Calculated properties

YLuAl2O6 (space group P-3m1), (10-10) biaxial strain, ε_∥ = +2%, ε_⊥ = 0 by DFT-r2SCAN -> mean distance to the nearest neighbour 1.950 Å, shortest distance from Lu to its first shell of neighbours 2.245 Å, longest distance from Lu to its first shell of neighbours 2.258 Å
PtTe2, sheet by DFT-PBEsol -> mean distance to the nearest neighbour 2.669 Å, height between the outermost atoms 2.753 Å, lattice constant a 3.960 Å, mean distance from the Te site to its 3 nearest neighbours 2.669 Å
AgInO2 (space group P4/mmm) by r²SCAN+D3(BJ) -> density 7.390 g/cm³, mean distance to the nearest neighbour 2.207 Å, lattice constant a 4.109 Å, lattice constant c 3.389 Å, mean distance from the In site to its 4 nearest neighbours 2.055 Å
Ga3PAs2 (space group P3m1), -0.75% biaxial strain parallel to (0001) by DFT-PBE -> energy relative to the unstrained cell 1.265 meV/atom, mean in-plane stress, positive in tension -1.212 GPa
Zn4CuGaO6 (space group P2/m) by DFT (LDA) (remark: doubtful) -> density of states within about 0.4 eV of the Fermi level 0.099 states/eV per atom
MoSiC2 (space group P3m1), ε_[0001] = +3%, uniaxial by DFT (LDA) -> volume 11.4 Å³/atom
In2AuSb3 (space group P-3m1) by PET-MAD-S 1.6 (machine-learned potential) -> shear modulus (Hill average) 8.84 GPa, Young's modulus (Hill average) 24.95 GPa, elastic constant C11 60.61 GPa, elastic constant C12 46.44 GPa, elastic constant C13 37.46 GPa, elastic constant C33 61.04 GPa
NbVN2 (space group P3m1) by PW91 (remark: doubtful: it includes the strain energy of another functional's geometry) -> energy of formation -0.82 eV/atom
zinc-blende ZnS (space group F-43m), +3% biaxial strain in the (001) plane by DFT-PBE -> lowest optical phonon at the zone centre (negative if imaginary) 247.5 cm⁻¹
zinc-blende GaAs (space group F-43m) by PBE+D3(BJ) -> volume 23.1 Å³/atom; vs experiment: volume 22.59 Å³/atom (diffraction)
HfWSiPd (space group Pmmm) by DFT (LDA) -> density of states within about 0.2 eV of the Fermi level 0.552 states/eV per atom, mean Fermi velocity 3.296 10⁵ m/s
RbPb2PBr2 (space group P-6m2), (0001) biaxial strain, ε_∥ = +2%, ε_⊥ = 0 by RPBE (remark: without LO-TO splitting) -> top optical phonon 183 cm-1
YScInN3 (space group C2/m) by DFT-PBEsol -> hole mass (harmonic mean over directions) 0.569 m_e
Ni2PtCuAl2 (space group P-4m2) by DFT (LDA) -> density of states within about 0.2 eV of the Fermi level 0.601 states/eV per atom
stannite Cu2ZnGeSe4 (space group I-42m), +2% biaxial strain in the (001) plane by DFT (LDA) -> energy relative to the unstrained cell 4.059 meV/atom, mean in-plane stress, positive in tension 1.556 GPa
LiC (space group Immm), (100) biaxial strain, ε_∥ = -2.25%, ε_⊥ = 0 by GW (G0W0@PBEsol) -> computed band gap 5.35 eV